First-principles data

As measured, MgTe (P63mc) has a volume of 33.00 Å³/atom (diffraction). With r2SCAN+D3(BJ), we obtain for MgTe (magnesium telluride) (space group F-43m, cubic) a V/N of 33 Å³ per atom.

With PBEsol, we obtain for In2AlP2As (space group P3m1, trigonal) (-0.8% biaxial strain parallel to (0001)) a V/N of 24 Å³ per atom.

With WC, we obtain for Ni2GeS4 (space group Fd-3m, cubic) a V/N of 16 Å³ per atom.

Calculations on BaLaPt4 (space group F-43m) with PBEsol yield a V/N of 20 Å³ per atom.

With SevenNet-0 (machine-learned potential), we obtain for Ni2CoGe (space group F-43m, cubic) a V/N of 11 Å³ per atom.

Calculations on Fe2Pd3Pt2Ni (space group Amm2, orthorhombic) (-3% uniaxial strain parallel to [010]) with MACE-MPA-0 (machine-learned potential) yield a V/N of 14 Å³ per atom.

Calculations on NiLu2S4 (space group Fd-3m, cubic) with MS-PBEl (remark: not the ground state) yield a V/N of 22 Å³ per atom.

With PBEsol, we obtain for NaScSn2O6 (space group P4/mmm) a V/N of 13 Å³ per atom.

Calculations on RuAg6Pd2 (space group Immm, orthorhombic) with PET-OMat-S (machine-learned potential) yield a V/N of 17 Å³ per atom.

With MEAM (force field), we obtain for AgCu (space group R-3m, rhombohedral) (+0.75% uniaxial strain parallel to [0001]) a V/N of 15 Å³ per atom.

Calculations on CsLiZnF6 (space group P-31c) with r2SCAN yield a V/N of 16 Å³ per atom.

Calculations on CdHg2ZnTe4 (space group I-4, tetragonal) (+1.6% biaxial strain parallel to (001)) with Stillinger-Weber (force field) yield a V/N of 33 Å³ per atom.

Calculations on Hf6Co4Cu5Au (space group Amm2) (-2.4% uniaxial strain along [001]) with CHGNet 0.3.0 (machine-learned potential) yield a V/N of 16 Å³ per atom.

With LDA, we obtain for LiCoC4O4 (space group P-43m, cubic) (at 4 GPa) a V/N of 15 Å³ per atom.

With MACE-MPA-0 (machine-learned potential), we obtain for BaScCoO6 (space group P312, trigonal) a V/N of 15 Å³ per atom.

Calculations on PdIn (space group Pm-3m) (+3% biaxial strain in the (111) plane) with HSE06 yield a V/N of 18 Å³ per atom.

Calculations on Pb5ZnSTe5 (space group P3m1) with PBEsol+U yield a V/N of 39 Å³ per atom.

With PBEsol, we obtain for Sr2WTiO6 (space group C2/m, monoclinic) (-2.4% uniaxial strain parallel to [100]) a V/N of 12 Å³ per atom.

Calculations on MgPd3 (space group Pmmn) (at 6 GPa) with EAM (force field) yield a V/N of 16 Å³ per atom.

Calculations on Ca2MgAg4Ga3 (space group P-4m2, tetragonal) with PET-OMat-S (machine-learned potential) (remark: doubtful: it relaxed to a cell whose proportions differ from the given one's by over 8%) yield a V/N of 22 Å³ per atom.

Measurements on AuAl2 (Fm-3m) find a volume of 18.00 Å³/atom (diffraction). Calculations on purple plague (AuAl2) (space group Fm-3m, cubic) with MACE-MPA-0 (machine-learned potential) yield a V/N of 19 Å³ per atom.

Calculations on ordered Sn0.6Si0.4 (space group R-3m, rhombohedral) (+2% biaxial strain parallel to (0001)) with vdW-DF-C09 yield a V/N of 30 Å³ per atom.

In experiments on unstrained Nb3B4 (Immm), the volume is 10.97 Å³/atom (diffraction). With PET-MAD-S 1.6 (machine-learned potential), we obtain for Nb3B4 (space group Immm, orthorhombic) (+0.8% biaxial strain parallel to (010)) a V/N of 11 Å³ per atom.

Calculations on AuScO2 (space group R-3m, rhombohedral) with SevenNet-l3i5+D3(BJ) (machine-learned potential) yield a V/N of 14 Å³ per atom.

With B1WC, we obtain for CuAlTe2 (copper aluminum telluride) (space group Pmn2_1, orthorhombic) a V/N of 27 Å³ per atom.

With B3PW91, we obtain for PbTi2GeO6 (space group Fm-3m, cubic) (at 8 GPa) a V/N of 11 Å³ per atom.

With SG4, we obtain for RbY2TlSe4 (space group P-6m2, hexagonal) a V/N of 29 Å³ per atom.

With r2SCAN, we obtain for PtPd2NiGe4 (space group Pm, monoclinic) (+1.5% uniaxial strain parallel to [001]) a V/N of 16 Å³ per atom.

Calculations on MgHf3Pt2 (space group P4/mmm, tetragonal) with optB88-vdW yield a V/N of 19 Å³ per atom.

With r2SCAN+D3(BJ), we obtain for C14H18Ag2Cl4N2 (space group C2/m, monoclinic) a V/N of 11 Å³ per atom.

With PBEsol, we obtain for Fe3CoPt2Ni2 (space group Pmmm, orthorhombic) (+0.75% uniaxial strain parallel to [100]) a V/N of 12 Å³ per atom.

Calculations on CAl4I6O (space group R3m, rhombohedral) with LDA yield a V/N of 32 Å³ per atom.